{"formula": "Na4AgI5", "sg": "R-3m", "xc": "HSE06 hybrid DFT", "calculated widest gap near the Fermi level [eV]": 3.725, "calculated gap between filled and empty levels [eV]": 3.725}
{"formula": "CuCNS", "sg": "P63mc", "case": "I(S), 1 out of 8", "xc": "r²SCAN+D3(BJ)-ATM", "calculated widest gap near the Fermi level [eV]": 1.619, "calculated gap between filled and empty levels [eV]": 0.479, "experimental value": "undoped CuCNS (P63mc): band gap = 3.6 eV"}
{"formula": "Ga2Al2NP3", "sg": "P1", "xc": "WC", "calculated widest gap near the Fermi level [eV]": 0.293, "calculated gap between filled and empty levels [eV]": 0.293}
{"formula": "Rb2Pt3S4", "sg": "Fmmm", "case": "Bi substituting for S, 1 in 16", "xc": "r²SCAN+rVV10", "calculated widest gap near the Fermi level [eV]": 1.046, "calculated gap between filled and empty levels [eV]": 0.185}
{"formula": "In3P2As", "sg": "P1", "xc": "DFT (PBEsol)", "calculated widest gap near the Fermi level [eV]": 0.232, "calculated gap between filled and empty levels [eV]": 0.232}
{"formula": "Ga5AlP3As3", "sg": "P3m1", "xc": "DFT (PBEsol)", "calculated widest gap near the Fermi level [eV]": 0.875, "calculated gap between filled and empty levels [eV]": 0.875}
{"formula": "MgAg2SnS4", "sg": "P-42m", "xc": "HLE17", "calculated widest gap near the Fermi level [eV]": 1.331, "calculated gap between filled and empty levels [eV]": 1.331}
{"formula": "double perovskite Sr2AlTaO6", "sg": "Fm-3m", "xc": "optB88-vdW", "calculated widest gap near the Fermi level [eV]": 3.641, "calculated gap between filled and empty levels [eV]": 3.641}
{"formula": "In2Al5P4Sb3", "sg": "Cm", "case": "neutral P(Sb) (next to 3 Al and 1 In), cell size N_atoms = 70", "xc": "DD-r²SCANH", "calculated widest gap near the Fermi level [eV]": 1.283, "calculated gap between filled and empty levels [eV]": 1.283}
{"formula": "Ga4NP2As", "sg": "P-4m2", "xc": "HSE06 hybrid DFT", "calculated widest gap near the Fermi level [eV]": 1.077, "calculated gap between filled and empty levels [eV]": 1.077}
{"formula": "NaLaTl2I6", "sg": "R3", "case": "Zn(Na), 1 out of 4", "xc": "HSE06 hybrid DFT", "calculated widest gap near the Fermi level [eV]": 1.631, "calculated gap between filled and empty levels [eV]": 1.179, "net spin moment of the cell [μB]": 1, "largest spin moment on one atom [μB]": 0.318}
{"formula": "Cs3NaPb4", "sg": "P21/m", "xc": "HSE06 hybrid DFT", "calculated widest gap near the Fermi level [eV]": 0.931, "calculated gap between filled and empty levels [eV]": 0.931}
{"formula": "Ba2CaAl2P4", "sg": "C2/m", "case": "Sr(Ba), 8.33% Sr substitution", "xc": "HSE06 hybrid DFT", "calculated widest gap near the Fermi level [eV]": 1.045, "calculated gap between filled and empty levels [eV]": 1.045}
{"formula": "boron nitride", "sg": "P-6m2", "xc": "HSE06 hybrid DFT", "calculated widest gap near the Fermi level [eV]": 5.681, "calculated gap between filled and empty levels [eV]": 5.681, "experimental value": "optical gap = 6.04 eV (deep-UV cryogenic micro-photoluminescence of the exciton)"}
{"formula": "NaAg2PS4", "sg": "I-42m", "xc": "HSE06 hybrid DFT", "calculated widest gap near the Fermi level [eV]": 2.748, "calculated gap between filled and empty levels [eV]": 2.748}
{"formula": "ScGa3Al3N7", "sg": "Cm", "case": "S substituting for N (site 3 of 7), 1 in 21", "xc": "DD-r²SCANH", "calculated widest gap near the Fermi level [eV]": 2.735, "calculated gap between filled and empty levels [eV]": 1.504, "net spin moment of the cell [μB]": 1, "largest spin moment on one atom [μB]": 0.087}
{"formula": "silver copper sulfide", "sg": "Cmcm", "case": "Br(S), 1 out of 8", "xc": "HSE06 hybrid DFT", "calculated widest gap near the Fermi level [eV]": 0.483, "calculated gap between filled and empty levels [eV]": 0.000, "experimental value": "undoped AgCuS (room-temperature orthorhombic (beta), Cmc21): band gap = 1.25 eV (powder, 300 K, diffuse reflectance)"}
{"formula": "Cd6Se5Te", "sg": "Pm", "case": "As(Se) (site 3 of 5), 1 out of 10", "xc": "HSE03", "remark": "doubtful", "calculated widest gap near the Fermi level [eV]": 0.625, "net spin moment of the cell [μB]": 0.000, "largest spin moment on one atom [μB]": 0.000}
{"formula": "RbAgZnSe2", "sg": "C2/m", "xc": "DFT (PBEsol)", "calculated widest gap near the Fermi level [eV]": 1.459, "calculated gap between filled and empty levels [eV]": 1.459}
{"formula": "InGa5AlSb7", "sg": "Cm", "case": "neutral Al(i), cell size N_atoms = 42", "xc": "HSE06 hybrid DFT", "calculated widest gap near the Fermi level [eV]": 0.694, "calculated gap between filled and empty levels [eV]": 0.000}
{"formula": "B5N3P2", "sg": "R3m", "case": "neutral P-on-N antisite (site 1 of 3), 40-atom cell", "xc": "HSE06 hybrid DFT", "calculated widest gap near the Fermi level [eV]": 0.778, "calculated gap between filled and empty levels [eV]": 0.778}
{"formula": "Ga5P3Se3", "sg": "Pm", "case": "Te(Se) (2-fold site), 1 out of 9", "xc": "DFT (PBEsol)", "remark": "doubtful", "calculated widest gap near the Fermi level [eV]": 0.233}
{"formula": "RaHN", "sg": "I4mm", "case": "neutral H(i), cell size N_atoms = 24", "xc": "OFR2", "calculated widest gap near the Fermi level [eV]": 0.539, "calculated gap between filled and empty levels [eV]": 0.244}
{"formula": "TaVO5", "sg": "Pnma", "case": "H substituting for O (site 1 of 4), 1 in 20", "xc": "HSE06 hybrid DFT", "calculated widest gap near the Fermi level [eV]": 3.268, "calculated gap between filled and empty levels [eV]": 0.000}